How well do first-principles methods describe alpha-LiNH2 (I-4)?

Density: lab: 1.178 g/cm³ (290.65 K) | calculated: DFT-r2SCAN 1.22 g/cm³; DFT-HSE06 1.2 g/cm³; r2SCAN+rVV10 1.24 g/cm³; DFT-PBE 1.16 g/cm³; r2SCAN+D4 1.24 g/cm³; DFT-PBEsol 1.246 g/cm³
Highest zone-center phonon (calculated without LO-TO splitting): lab: 3324 cm⁻¹ (tetragonal lithium amide, powder, Raman microscopy) | calculated: DFT-PBEsol 3385 cm⁻¹; DFT-r2SCAN 3508 cm⁻¹; r2SCAN+D4 3511 cm⁻¹
Volume: lab: 8.13 Å³/atom (diffraction); 8.15 Å³/atom (diffraction) | calculated: DFT-PBE 8.2 Å³/atom; DFT-HSE06 7.96 Å³/atom; MACE-MPA-0 (machine-learned potential) 8.391 Å³/atom; r2SCAN+D4 7.695 Å³/atom; DFT-PBEsol 7.65 Å³/atom; r2SCAN+rVV10 7.67 Å³/atom; DFT-r2SCAN 7.83 Å³/atom; PET-OMAD-S (machine-learned potential) 7.7 Å³/atom; PET-MAD-S 1.6 (machine-learned potential) 7.79 Å³/atom; PBEsol+SOC 7.702 Å³/atom